First-principles data

With DFT (PBEsol), we obtain for AgB (I4/mmm, No. 139) a lowest zone-centre optic mode frequency (negative when imaginary) of 94.91 1/cm, an e-ph resistivity at room temperature (I ∥ ab) of 11.15 μΩ·cm, a phonon-limited resistivity along the c axis at room temperature of 20.80 μΩ·cm, an e-ph coupling constant of 0.433 and a mean free path of electrons at room temperature of 8.891 nm.

With r2SCAN meta-GGA, we obtain for Cu₃Mg₂S₄Te (R3m, No. 160) (uniaxial strain ε = -3% along [0001]) a lowest zone-centre optic mode frequency (negative when imaginary) of 12.79 1/cm.

With PET-OMat-S (machine-learned potential), we obtain for Ni₂BaSbAs (I4mm, No. 107) a mean atomic volume of 22.0 Å3/atom.

With MS2, we obtain for Pt₂Mo (Fd-3m, No. 227) a formation energy from the elements of 0.13 eV per atom.

Calculations on ordered In₀.₂₅Ga₀.₅Al₀.₂₅P (P-4m2, No. 115) with PET-OMAD-S (machine-learned potential) yield a mean atomic volume of 21.5 Å3/atom.

With rev-vdW-DF2, we obtain for ReKCl₆ (R-3, No. 148) a mean density of states in a window of roughly ±0.2 eV centred on EF of 0.579 states/eV per atom, a spin polarisation in the vicinity of the Fermi level of 99.98 % and a highest spin moment of any atom of 1.531 μB.

Calculations on hcp Ru (P63/mmc) with EAM (force field) yield a mean atomic volume of 13.6 Å3/atom. Experiment gives it a volume of 13.55 Å³/atom (diffraction).

Calculations on V₂CSe₂ (R-3m, No. 166) (using the Nb₂CSe₂ cell parameters) with HSE12s yield a mean density of states in a window of roughly ±0.2 eV centred on EF of 0.364 states/eV per atom.

With PET-OMAD-S (machine-learned potential), we obtain for SnHgCuAgTe₄ (I-4, No. 82) a mean atomic volume of 31.3 Å3/atom.

Calculations on B20 NiSi (-3% equibiaxial strain in (001), other strain components zero) with r2SCAN meta-GGA yield a lowest zone-centre optic mode frequency (negative when imaginary) of 114.5 1/cm.

Calculations on NiVTi₂ (P4/mmm, No. 123) with HSE06 hybrid DFT yield an elastic modulus C44 of 56.45 GPa.

With HSE06 hybrid DFT, we obtain for Pt₃RhIr₂Ti₂ (Fmmm, No. 69) a formation energy from the elements of -0.94 eV per atom.